Mn2RuZnC (P4/mmm), on the lattice of Mn2CoZnC | PBEsol | density of states within about 0.2 eV of the Fermi level: 0.806 states/eV per atom | spin polarisation near the Fermi level: -21.77 % | largest spin moment on one atom: 1.778 μB | magnetocrystalline anisotropy (positive for an easy axis): 0.229 meV/atom | magnetocrystalline anisotropy per volume (positive for an easy axis): 3.425 MJ/m³ | orbital moment of the most magnetic element: 0.073 μB
orthorhombic Mo4Ru3Al (Pmmm) | MACE-MPA-0 (machine-learned potential) | formation energy: 0.17 eV/atom
Cu3Au-type Ni3In, no spin | WC | theoretical band gap: 0.00 eV; vs measured: Ni3In (P63/mmc): band gap 0 eV (a metal, no gap)
cubic TaCo2 (Fd-3m), +1.5% biaxial strain in the (001) plane, other dimensions held | PBEsol | mean distance to the nearest neighbour: 2.498 Å | shortest distance from Co to its first shell of neighbours: 2.366 Å | longest distance from Co to its first shell of neighbours: 2.384 Å
orthorhombic La3TaS7 (Cmcm), +1% biaxial strain in the (001) plane | HSE06 | volume: 24.5 Å³/atom
rhombohedral BaCoF6 (R-3m) | r2SCAN | lattice constant a: 7.384 Å | lattice constant c: 7.115 Å | density: 4.601 g/cm³ | mean distance to the nearest neighbour: 1.966 Å
tetragonal ditantalum boride (I4/mcm) | SCAN | theoretical band gap: 0.00 eV; vs measured: band gap 0 eV (C16 (Al2Cu type), a metal, no gap)
orthorhombic ordered AlP0.4Sb0.6 (Imm2) | r2SCAN0 | theoretical smallest direct gap: 1.822 eV
Pb3ZnS4 (Pmn21) | PBEsol | hole mass (harmonic mean over directions): 0.486 m_e
tetragonal TiV2Ge2 (P4/mbm) | r2SCAN | density: 6.740 g/cm³ | mean distance to the nearest neighbour: 2.510 Å | lattice constant a: 6.619 Å | lattice constant c: 3.318 Å | mean distance from the V site to its 6 nearest neighbours: 2.567 Å
V4Mo3Fe (P4/mmm) | PBEsol (remark: doubtful) | reflectance at 589 nm: 57.41 % | refractive index at 589 nm: 3.247 | extinction coefficient at 589 nm: 3.530 | refractive index at 193 nm: 0.752 | extinction coefficient at 193 nm: 2.435
monoclinic YInAl2N4 (C2/m) | PBEsol | bulk modulus: 203 GPa
monoclinic ZrTiSe3Te (Cm) | rev-vdW-DF2 | volume: 24.7 Å³/atom
orthorhombic BaCu2TiS4 (I222) | N12 (remark: doubtful) | mean electronic relative permittivity: 7.256 | long-wavelength refractive index (mean over directions): 2.694
rhombohedral Cu2Cr3TaS8 (R-3m) | r2SCAN (remark: not the ground state) | net magnetic moment: 0.64 μB/atom
monoclinic BaCa3Ge4O12 (Pm), -3.6% biaxial strain in the (100) plane, other dimensions held | HSE06 | theoretical smallest direct gap: 3.855 eV